Calculated properties

At the r2SCAN level, ZrPdAg2 in I4/mmm, No. 139 shows an electrical resistivity at 300 K of 52.0 uOhm cm.

At the PBEsol level, Ba3MgO in Pm-3m shows a cell parameter a of 5.496 Å, a crystallographic density Dx of 4.525 g cm⁻³ and an avg. NN distance rNN of 2.975 Å.

At the optPBE-vdW level, tetrataenite (NiFe) shows a net magnetization of 1.62 μB per atom. Experimentally, Fe0.5Ni0.5 (alloy, Fm-3m) has a saturation moment per atom of 1.69 μB (experimental value quoted from Swartzendruber et al.).

At the r2SCAN level, ZnRh2 in Fd-3m, No. 227 (keeping the MgRh2 lattice) shows an avg. NN distance rNN of 2.706 Å and a ⟨d⟩ from the Zn site to its 16 NNs of 3.034 Å.